First-principles data

| Crystal | Symmetry | Method | Enthalpy of formation [eV atom⁻¹] | experiment |
|---|---|---|---|---|
| LiIr2O6 | P321 | r²SCAN | -1.00 | - |
| matlockite-type BaClF | P4/nmm | r²SCAN | -3.64 | - |
| GaAlAsP | R3m | r2SCAN+rVV10 | -0.55 | - |
| CuBe2GaS4 | I-4 | r²SCAN | -0.95 | - |
| LiSbF4 | P2_13 | r2SCAN+rVV10 | -2.76 | - |
| YC | C2/m | r²SCAN | -0.35 | - |
| pyrochlore Y2Ti2O7 | Fd-3m | HSEsol | -3.61 | formation enthalpy = -3870 kJ/mol (powder, 298.15 K, oxide melt solution calorimetry) |
| Ag8Mg3Ga4WF28 | P1 | HSEsol | -2.30 | - |